Crystal; Symmetry; Case; Theory; Remark; Highest phonon wavenumber at q = 0 (without LO–TO splitting) [cm^-1]; experimental value
Pb2HfZrO6; P1; at p = 3 GPa; DFT-PBEsol; without LO-TO splitting; 787; -
PbRuTeO6; P312; at p = 2.5 GPa; DFT-r2SCAN; without LO-TO splitting; 665; -
Ta2VC2Si; I4mm; -; MACE-MPA-0 (machine-learned potential); without LO-TO splitting; 566; -
Nb8Cr; I4/mmm; -; DFT-PBEsol; without LO-TO splitting; 217; -
NbMo2C2N; Amm2; -; PET-OMat-S (machine-learned potential); without LO-TO splitting; 638; -
Na2TlCl3; Immm; -; DFT-PBEsol; without LO-TO splitting; 177; -
In2Ga2AsSb3; Pmm2; -; PET-OMAD-S (machine-learned potential); without LO-TO splitting; 218; -
NaLi2F3; Immm; -; DFT-HSE06; without LO-TO splitting; 511; -
LaPdTe; P-6m2; -; rev-vdW-DF2; without LO-TO splitting; 186; -
SnSi7; Cm; +0.8% equibiaxial strain in (001); PET-OMat-S (machine-learned potential); without LO-TO splitting; 487; -
Y3LuB4; Cm; -1.6% biaxial strain in the (001) plane; DFT-PBEsol; without LO-TO splitting; 1027; -
La3YAl4S12; Pm; -; DFT-r2SCAN; without LO-TO splitting; 365; -
TaAlPt4; F-43m; -; HISS; without LO-TO splitting; 315; -
InP; -; applied [001]–[110] shear of +5.4%; DFT-PBEsol; without LO-TO splitting; 299; unstrained InP (zinc blende, F-43m): highest zone-centre phonon = 302 cm⁻¹ (confocal micro-Raman)
NbCo5; F-43m; at p = 6 GPa; DFT-r2SCAN; without LO-TO splitting; 398; -
ZrHf2SSe5; P3m1; -1.5% axial strain in the [11-20] direction; r2SCAN+rVV10; without LO-TO splitting; 324; -
Mg2Zn3CdS2Se4; P1; -3% equibiaxial strain in (100); PET-OMat-S (machine-learned potential); without LO-TO splitting; 358; -
NiAs-type BaO; P63/mmc; -1.2% uniaxial strain along [1-100]; DFT-PBEsol; without LO-TO splitting; 428; unstrained BaO (Fm-3m): highest zone-centre phonon = 146 cm⁻¹ (infrared TO mode)
BaCu2HfS4; I222; -; DFT-PBEsol; without LO-TO splitting; 367; -
AlB3Sb2As2; Cm; -; PET-OMAD-S (machine-learned potential); without LO-TO splitting; 624; -
InSbS4; P2/m; -1% uniaxial strain along [010]; MACE-MPA-0+D3(BJ) (machine-learned potential); "doubtful: it relaxed to a cell whose proportions differ from the given one's by over 8%; without LO-TO splitting"; 307; -
HfPtO4; I4_1md; lattice fixed to that of GePtO4; DFT-r2SCAN; without LO-TO splitting; 979; -
L10 FePt; -; +3% strain along [100], no Poisson relaxation; DFT-r2SCAN; without LO-TO splitting; 223; -
CdCN2; R-3m; applied [0001]–[11-20] shear of +3%; N12; without LO-TO splitting; 2134; -
Sr3Ga2S6; I4/mmm; -; DFT-HSE06; without LO-TO splitting; 417; -
purple gold (AuAl2); -; -1.2% equibiaxial strain in (001); SevenNet-l3i5 (machine-learned potential); without LO-TO splitting; 238; -
Na2CuTaS4; I-42m; -; DFT-HSE06; without LO-TO splitting; 434; -
In4SSe; C2/m; -1% biaxial strain in the (001) plane; PET-OMAD-S (machine-learned potential); without LO-TO splitting; 172; -
Cd4ZnSTe4; R3m; -1.5% equibiaxial strain in (11-20); Stillinger-Weber (force field); without LO-TO splitting; 343; -
NiAgBi4; P4/mmm; -; MACE-MPA-0 (machine-learned potential); without LO-TO splitting; 105; -
Ge5SSe2Te2; R3m; -1% equibiaxial strain in (0001); DFT-PBEsol; without LO-TO splitting; 232; -
CsAgPtF6; P312; -; DFT-PBEsol; without LO-TO splitting; 565; -